Compound & Symmetry & Case & Method & Remark & Calculated smallest direct gap [eV] & measured \\
\hline
CuAgIn₂S₂Se₂ & P1 & - & AM05 & doubtful: the gap is so narrow that the bands may be crossed or inverted & 0.042 & - \\
RbBiS₂ & R3m & on the lattice of CsBiS2 & mBJ & - & 2.564 & - \\
CdIn₂PbAs₄ & I-42m & - & HISS+SOC & doubtful: the gap is so narrow that the bands may be crossed or inverted & 0.100 & - \\
BiTaO4 & Cmc21 & - & MVS & - & 3.703 & BiTaO4 (P-1): band gap = 3.06 eV (powder, UV-vis diffuse reflectance) \\